{"compound": "CsCl-type MgY", "method": "PBE", "density of states within about 0.2 eV of the Fermi level [states/eV per atom]": 1.257, "mean Fermi velocity [10⁵ m/s]": 2.956, "Drude plasma energy (mean over directions) [eV]": 3.859, "resistivity times mean free path, ρλ (mean over directions) [10⁻¹⁶ Ω m²]": 11.42}
{"compound": "InBPSb", "space_group": "P3m1, no. 156", "method": "PBEsol", "density [g/cm³]": 5.383, "mean distance to the nearest neighbour [Å]": 2.198, "lattice constant a [Å]": 3.877, "lattice constant c [Å]": 6.598, "mean distance from the In site to its 3 nearest neighbours [Å]": 2.484}
{"compound": "NaIn", "space_group": "Fd-3m, no. 227", "system": "+1.2% equibiaxial strain in (001)", "method": "r2SCAN", "lowest optical phonon at the zone centre (negative if imaginary) [cm⁻¹]": 102.2, "resistivity from phonons at 300 K (in the basal plane) [μΩ cm]": 25.79, "resistivity from phonons at 300 K (along c) [μΩ cm]": 29.50, "electron-phonon coupling constant λ": 0.222, "electrons' mean free path at 300 K [nm]": 18.77}
{"compound": "SrMg2N2", "space_group": "P-3m1, no. 164", "method": "PBE+D3", "hole mass (harmonic mean over directions) [m_e]": 0.440}
{"compound": "antifluorite rubidium sulfide", "space_group": "Fm-3m, no. 225", "system": "-0.8% equibiaxial strain in (001)", "method": "PBEsol", "mean electron effective mass [m_e]": 0.33}
{"compound": "AgMgPdSn", "space_group": "F-43m, no. 216", "method": "PBEsol", "elastic constant C44 [GPa]": 56.30, "Poisson's ratio (Hill average)": 0.381}
{"compound": "KHgAs", "space_group": "P63/mmc", "method": "PBEsol", "remark": "without LO-TO splitting", "highest zone-center phonon frequency [cm-1]": 159}
{"compound": "Na2HgI4", "space_group": "P-42m", "method": "PET-OMat-S+D3(BJ) (machine-learned potential)", "remark": "doubtful: it relaxed to a cell whose proportions differ from the given one's by over 8%", "lowest optical phonon at the zone centre (negative if imaginary) [cm⁻¹]": -37.58}
{"compound": "Ta3WC2", "space_group": "P3m1, no. 156", "method": "r2SCAN", "remark": "without LO-TO splitting", "highest zone-center phonon frequency [cm-1]": 662}
{"compound": "rock-salt zirconium nitride", "method": "PET-OMAD-S (machine-learned potential)", "volume [Å³/atom]": 12, "observed": "volume 11.99 Å³/atom (diffraction)"}
{"compound": "CaMg2Bi2", "space_group": "P-3m1", "method": "LDA", "calculated smallest direct gap [eV]": 0.688}
{"compound": "NbAlC", "space_group": "P4/nmm", "method": "PBEsol", "lowest optical phonon at the zone centre (negative if imaginary) [cm⁻¹]": 123.9}